AgAcPH in P4/nmm, +2.4% shear strain between [100] and [001] | r²SCAN | calculated bandgap 0.30 eV
CdZn3 in R-3m, no. 166 | r²SCAN | calculated bandgap 0.00 eV
brownmillerite In2O5Sr2 in Ima2, no. 46, -1.6% strain applied along the [100] axis | HSE | calculated bandgap 2.37 eV
Mg4GeSe5 in I4/m, +1.5% biaxial strain in the (001) plane, other dimensions held | HSE | calculated bandgap 1.55 eV
Mn2NbSc in P4/mmm, no. 123 | r²SCAN | calculated bandgap 0.00 eV
Br3Cs5FH in Cm, no. 8 | DD-RSH-CAM+SOC | calculated bandgap 5.96 eV
CGeSi6 in R3m, no. 160, +2.4% strain applied along the [1-100] axis | GGA-PBEsol | calculated bandgap 0.00 eV
MgSe2Te3Zn4 in P1, no. 1 | HLE16 | calculated bandgap 2.33 eV
Nb3Ta4 in P6/mmm, no. 191 | TPSS | calculated bandgap 0.00 eV
BeSSeTe2Zn3 in Pmm2, no. 25 | HSE | calculated bandgap 2.15 eV
CMoNNb in R3m, no. 160 | r²SCAN | calculated bandgap 0.00 eV
Ti3Ta in Cmcm, on the lattice of Ti3V | HSE | calculated bandgap 0.00 eV; vs measured: unstrained Ti3Ta (phase not stated): band gap 0 eV (a metal, no gap)
BrFrITl in P2/m, no. 10 | mBEEF | calculated bandgap 3.56 eV
B4 MgSe, +2.4% (11-20) biaxial strain | DD-r2SCANH | calculated bandgap 4.26 eV; vs measured: unstrained MgSe (zinc blende, F-43m): band gap 4.05 eV (300 K)
MgO2 in Pa-3, no. 205, -1.5% strain applied along the [001] axis | MN15-L | calculated bandgap 5.60 eV; vs measured: MgO2 (Pa-3): optical gap 4.41 eV (nanostructure, UV-Vis absorption)
SiSe2 in Ibam, at 2 GPa | revPBE0 | calculated bandgap 3.21 eV; vs measured: SiSe2 (phase not stated) at ambient pressure: band gap 2.4 eV